First-principles data

formula  method  bulk modulus [GPa]  measured
cubic Sb2O3  r2SCAN+rVV10  25  bulk modulus 20 GPa (powder, X-ray diffraction in a diamond anvil cell)